DFT results

Q: What does r²SCAN+rVV10 give for the cadmium tin fluoride CdSnF4 (Pc, monoclinic)?
A: The heat of formation is -2.5 eV/atom.

Q: What does r²SCAN give for the strontium aluminum niobium oxide SrAlNbO5 (C2/c, monoclinic)?
A: The net magnetic moment μ is 0.0 μB/atom.

Experiment gives TaAlCaO5 (P21/c) a volume of 12.47 Å³/atom (170 K, diffraction).
Task: estimate the HSE result for titanite-type TaAlCaO5.
Answer: atomic volume 13 Å3/atom

Q: What does r²SCAN+rVV10 give for the rubidium tin antimonide RbSnSb (P63mc, hexagonal)?
A: The heat of formation is -0.4 eV/atom.

Task: estimate the r²SCAN+rVV10 result for the barium palladium phosphide Ba2PdP3 (P21/c, monoclinic).
Answer: ratio of the second-largest to the largest principal plasma energy 0.79

Q: What does r²SCAN+rVV10 give for K3P4F3 (P2/m, monoclinic)?
A: The calculated smallest direct gap is 1.22 eV.

Q: What does r²SCAN give for the lithium yttrium copper antimonide LiYCu2Sb2 (P-3m1, trigonal)?
A: The net magnetic moment μ is 0.0 μB/atom.

Q: What does r²SCAN give for the sodium lithium arsenide NaLiAs2 (P21/c, monoclinic)?
A: The calculated Kane energy EP of the lowest direct interband transition is 0.36 eV.

Q: What does GGA-PBEsol give for the lithium nickel hydride Li2NiH4 (I4/mmm, tetragonal)?
A: The square-wire resistivity ρ (w = 8 nm, T = 300 K) is 10.6 μΩ-cm.

Task: estimate the HSE result for the calcium zinc bromide CaZnBr4 (I41/a, tetragonal).
Answer: calculated smallest direct gap 4.61 eV

Task: estimate the r²SCAN result for LiWO4H (P-1, triclinic).
Answer: net magnetic moment μ 0.0 μB/atom

Task: estimate the r²SCAN+rVV10 result for HfSrBaGeO6 (Pmmm, orthorhombic).
Answer: atomic volume 13 Å3/atom

Task: estimate the HSE result for the cesium copper oxide CsCuO (Cmcm, orthorhombic).
Answer: calculated Eg 2.2 eV

Experiment gives InDy3N (Pm-3m) a volume of 21.92 Å³/atom (diffraction).
Task: estimate the PBEsol, at 300 K with vibrations result for inverse perovskite InDy3N.
Answer: PBEsol volume at room temperature including vibrational effects 21.63 Å3/atom

When VO5P (phase not stated) is measured, the formation enthalpy is -1658.5 kJ/mol (298 K).
Task: estimate the r²SCAN result for VO5P (Pnma, orthorhombic).
Answer: heat of formation -2.4 eV/atom

Task: estimate the r²SCAN result for the potassium copper sulfide KCuS2 (C2/c, monoclinic).
Answer: mass density 2.56 g cm⁻³ and decomposition energy (negative if stable) 155 meV/atom

Q: What does Boltzmann equation in PET-MAD, on a structure that the potential relaxed and DFT didn't give for the zinc tungsten nitride ZnWN2 (P63/mmc, hexagonal) (temperature: 300)?
A: The coherence (tunnelling) conductivity normalised to total κL at room temperature (BTE, MLIP force constants) is 1 %, the 4ph share of the total scattering rate of heat-carrying phonons at room temperature (phonon BTE with an ML potential) is 19 % and the mean free path above which phonons carry half of the heat at room temperature (Boltzmann transport, machine-learned potential) is 33.2 nm.

Q: What does G0W0 with spin-orbit coupling give for RbCsBr5Cl (Pmn21, orthorhombic)?
A: The calculated Eg is 4.6 eV.

Q: What does r²SCAN+D4 give for RhOCl (Pmmn, orthorhombic)?
A: The heat of formation is -0.8 eV/atom.

Measurements on SrHgO2 (P3221) find a volume of 20.14 Å³/atom (diffraction).
Task: estimate the r²SCAN result for SrHgO2 (R-3m).
Answer: atomic volume 20 Å3/atom

Task: estimate the HSE result for the cesium palladium selenide Cs2PdSe2 (Ibam, orthorhombic).
Answer: calculated Eg 0.0 eV

Task: estimate the r²SCAN+D4 result for Ga2Br3Cl (Cm, monoclinic).
Answer: mass density 3.73 g cm⁻³ and decomposition energy (negative if stable) 1 meV/atom

Q: What does r²SCAN+rVV10 give for the potassium telluride KTe3 (Pmmn, orthorhombic)?
A: The net magnetic moment μ is 0.0 μB/atom.

Q: What does optB86b-vdW give for Cd5Se4I2 (P-3m1, trigonal)?
A: The heat of formation is -0.4 eV/atom.